{"compound": "YAl3N4", "space_group": "Cm", "system": "(010) surface, 4.9 Å film", "method": "DFT-PBE", "conduction band minimum below the vacuum level [eV]": 2.8}
{"compound": "CdTeMoO6", "space_group": "P-421m, no. 113", "system": "freestanding sheet, 1 layer", "method": "DFT (LDA)", "conduction band minimum below the vacuum level [eV]": 5.2}
{"compound": "Pt2SSe3", "space_group": "Cm, no. 8", "system": "freestanding sheet, 1 layer", "method": "r2SCAN+rVV10", "remark": "doubtful", "conduction band minimum below the vacuum level [eV]": 4.6}
{"compound": "carbon (1 1 1) surface", "space_group": "Fd-3m, no. 227", "system": "12.3 Å film, hydrogen-capped", "method": "r2SCAN+D4", "conduction band minimum below the vacuum level [eV]": 0.4}
{"compound": "Al3Sb2P", "space_group": "I-4m2", "system": "(100) surface, 4.2 Å film", "method": "DFT-HSE06", "conduction band minimum below the vacuum level [eV]": 3.5}
{"compound": "Zr2S3Se", "system": "sheet", "method": "DFT-HSE06", "conduction band minimum below the vacuum level [eV]": 5.1}
{"compound": "indium(III) phosphide", "system": "film, in (110) orientation,, about 13 Å thick, with Sb for the outermost P", "method": "HSE06@PBE", "conduction band minimum below the vacuum level [eV]": 3.7}
{"compound": "Al3BiAsSb (11-20) surface", "space_group": "P3m1, no. 156", "system": "4.3 Å film", "method": "DFT-r2SCAN", "conduction band minimum below the vacuum level [eV]": 3.6}
{"compound": "tetragonal BiOCl", "space_group": "P4/nmm", "system": "sheet, 1 layer", "method": "HSE06@PBE", "conduction band minimum below the vacuum level [eV]": 4.4}
{"compound": "α-lead difluoride (0 1 0) surface", "system": "7.7 Å film", "method": "PBE0@PBE", "conduction band minimum below the vacuum level [eV]": 1.6}
{"compound": "magnesium metatitanate", "system": "film, in (0001) orientation,, about 9 Å thick, with Sn for the outermost Mg", "method": "HSE03", "conduction band minimum below the vacuum level [eV]": 2.6}
{"compound": "GaAlO3", "space_group": "R-3", "system": "(0001) surface, 13.4 Å film", "method": "PBE0@PBE", "conduction band minimum below the vacuum level [eV]": 2.2}
{"compound": "Sb4S3Se3", "space_group": "Pm", "system": "sheet, 1 layer", "method": "PBE+D3(BJ)", "remark": "doubtful", "conduction band minimum below the vacuum level [eV]": 4.4}
{"compound": "In2TeSe", "space_group": "Cm, no. 8", "system": "freestanding sheet, 2 layers", "method": "PBE+D3", "remark": "doubtful", "conduction band minimum below the vacuum level [eV]": 4.3}
{"compound": "cobalt dichloride", "space_group": "P-3m1, no. 164", "system": "freestanding sheet, 2 layers", "method": "revPBE", "conduction band minimum below the vacuum level [eV]": 5.4}
{"compound": "4H-tin(IV) sulfide", "space_group": "P63mc, no. 186", "system": "freestanding sheet, 4 layers", "lab value": "SnS2 (P-3m1): electron affinity = 4.2 eV", "method": "PBE+D3(BJ)", "remark": "doubtful", "conduction band minimum below the vacuum level [eV]": 5.3}
{"compound": "wolframite-type InVO4", "space_group": "P2/c", "system": "(010) surface, 17.2 Å film", "method": "DFT-PBE", "conduction band minimum below the vacuum level [eV]": 5.2}
{"compound": "InGaAlN3 (11-20) surface", "space_group": "P3m1, no. 156", "system": "9.8 Å film", "method": "HSE06@PBE", "conduction band minimum below the vacuum level [eV]": 4.1}
{"compound": "TaVO5", "space_group": "P21/m", "system": "(010) surface, 9.3 Å film", "method": "DFT (LDA)", "conduction band minimum below the vacuum level [eV]": 5.6}
{"compound": "SiSn (11-20) surface", "space_group": "P63mc, no. 186", "system": "4.2 Å film, hydrogen-capped", "method": "MS2", "conduction band minimum below the vacuum level [eV]": 2.6}
{"compound": "zinc-blende SiGe", "space_group": "F-43m", "system": "(110) surface, 13.8 Å film, hydrogen-capped", "method": "DFT-PBEsol", "conduction band minimum below the vacuum level [eV]": 3.6}
{"compound": "B1 calcium monoselenide (0 0 1) surface", "system": "17.9 Å film", "lab value": "CaSe (Fm-3m): electron affinity = 2.32 eV (temperature dependence of conductivity and thermionic emission)", "method": "RPBE", "conduction band minimum below the vacuum level [eV]": 2.2}
{"compound": "α-gallium germanium telluride", "system": "freestanding sheet, 2 layers", "method": "DFT (LDA)", "conduction band minimum below the vacuum level [eV]": 4.5}
{"compound": "MoW3P4Br4", "system": "sheet", "method": "DFT-PBE", "remark": "doubtful", "conduction band minimum below the vacuum level [eV]": 3.0}